DFT results

r²SCAN run on GaAl7P2As6 in Pm, -2% isotropic strain within the (100) plane finished: mean atomic volume = 22 Å³ per atom
HSE06+D3 run on C6H18N8O6S2 in P-1 finished: mean atomic volume = 9 Å³ per atom; vs measured: volume 9.19 Å³/atom (100 K, diffraction)
LDA run on C12H16Cl4N2O6Pt in P-1, at a pressure of 2 GPa finished: electron effective mass = 1.30 m_0
PBEsol run on W2Ir4CuNi in P4/nmm, +3% isotropic strain within the (001) plane finished: density of electronic states g(E) within roughly 0.4 eV on either side of the Fermi level = 0.650 states/eV per atom, ΔE vs. the undeformed cell = 27.46 meV atom⁻¹, half-trace of the in-plane stress tensor (compression negative) = 10.30 GPa
SCAN+rVV10 run on KAlTe2 in Cccm finished: formation energy per atom = -0.8 eV per atom
CAM-B3LYP run on Rb2TlAs in Amm2, on the lattice of Cs2TlAs finished: calculated E_gap = 2.6 eV
HSE06 run on Sr3PbO4 in Pm-3m finished: calculated E_gap = 2.2 eV
WC run on CdZnTe2 in R3m finished: calculated E_gap = 0.7 eV
r²SCAN run on Au3AgIn5 in I-4m2 finished: formation energy per atom = -0.3 eV per atom
LDA run on SrMnSb in P4/nmm, at a pressure of 4.5 GPa finished: net magnetic moment μ = 1.2 μB/atom
HSE06+D3(BJ) run on Cu2MoCl6 in R-3 finished: net magnetic moment μ = 0.2 μB/atom
r²SCAN run on KScTe2 in P6_3/mmc finished: formation energy per atom = -1.5 eV per atom